Simulation summary

With r2SCAN, we obtain for Sn6Ge (R-3) a calculated VBM–CBM gap of 0.00 eV.

Calculations on SbI<sub>2</sub>Cl (P2<sub>1</sub>, no. 4) with HSE06 yield a calculated VBM–CBM gap of 2.72 eV.

Calculations on PbAuInO5 (P4212) with r2SCAN+rVV10 yield a calculated VBM–CBM gap of 0.00 eV.

With DD-RSH-CAM, we obtain for K2NiF4-type Ca2SiO4 (I4/mmm) a calculated VBM–CBM gap of 7.92 eV.

Calculations on ordered Ga<sub>0.8</sub>Al<sub>0.2</sub>As (I-4, no. 82) with r2SCAN yield a calculated VBM–CBM gap of 1.30 eV. In the lab, Ga0.8Al0.2As (alloy, F-43m) shows a band gap of 1.7 eV (film, host layers of quantum well solar cell).

With r2SCAN, we obtain for Y<sub>5</sub>C<sub>3</sub>As (Cmcm, no. 63) a calculated VBM–CBM gap of 0.00 eV.

With r2SCAN+rVV10, we obtain for LiGdHfO<sub>4</sub> (Pnma, no. 62) a calculated VBM–CBM gap of 4.93 eV.

Calculations on wurtzite CdTe (P63mc) with DD-r2SCANH with spin-orbit coupling yield a calculated VBM–CBM gap of 1.77 eV. Measurements on CdTe (P63mc) find a band gap of 1.47 eV (film, UV-Vis absorption).

With DD-r2SCANH with spin-orbit coupling, we obtain for Rb<sub>2</sub>YSbSe<sub>2</sub>S<sub>2</sub> (R-3m, no. 166) a calculated VBM–CBM gap of 1.69 eV.

Calculations on TiSn<sub>2</sub> (I4/mcm, no. 140) with r2SCAN yield a calculated VBM–CBM gap of 0.00 eV.

Calculations on HoCrO4 (P21/c) with r2SCAN (remark: 4f levels left out) yield a calculated VBM–CBM gap of 0.25 eV.

Calculations on Si<sub>2</sub>O<sub>3</sub>(CO<sub>3</sub>) (Pmn2<sub>1</sub>, no. 31) with r2SCAN+rVV10 yield a calculated VBM–CBM gap of 6.05 eV.

Calculations on SrCu<sub>2</sub>F<sub>6</sub> (C2/c, no. 15) with r2SCAN yield a calculated VBM–CBM gap of 1.73 eV.

Calculations on Nb<sub>3</sub>Fe<sub>2</sub>Co<sub>4</sub>Al<sub>3</sub> (P-3m1, no. 164) with PBEsol yield a calculated VBM–CBM gap of 0.00 eV.

Calculations on NaCaBiSnTe<sub>4</sub> (Pmmm, no. 47) with r2SCAN+rVV10 yield a calculated VBM–CBM gap of 0.00 eV.

With HSE06+D3, we obtain for Zr<sub>3</sub>Sb<sub>2</sub>S<sub>8</sub> (R-3m, no. 166) a calculated VBM–CBM gap of 0.00 eV.

Calculations on Co<sub>4</sub>Rh<sub>5</sub>Pt (Amm2, no. 38) with PBEsol yield a calculated VBM–CBM gap of 0.00 eV.

With HSE06, we obtain for ordered Sn<sub>0.875</sub>Ge<sub>0.125</sub>O<sub>2</sub> (Immm, no. 71) a calculated VBM–CBM gap of 2.84 eV.

Calculations on Ba<sub>2</sub>PF (Cmcm, no. 63) with r2SCAN yield a calculated VBM–CBM gap of 1.08 eV.

With HSE06, we obtain for GeMoO<sub>4</sub> (C2/m, no. 12) a calculated VBM–CBM gap of 1.33 eV.

With HSE06, we obtain for Li<sub>3</sub>SrCuTe<sub>3</sub> (R3m, no. 160) a calculated VBM–CBM gap of 2.45 eV.

With r2SCAN, we obtain for Zn<sub>2</sub>TiMoN<sub>4</sub> (Pm, no. 6) a calculated VBM–CBM gap of 0.57 eV.

With r2SCAN+rVV10, we obtain for RhSbTeO<sub>6</sub> (P-1, no. 2) a calculated VBM–CBM gap of 0.65 eV.

Calculations on Cs<sub>9</sub>MgI<sub>11</sub> (P6<sub>3</sub>, no. 173) with HSE06 yield a calculated VBM–CBM gap of 2.73 eV.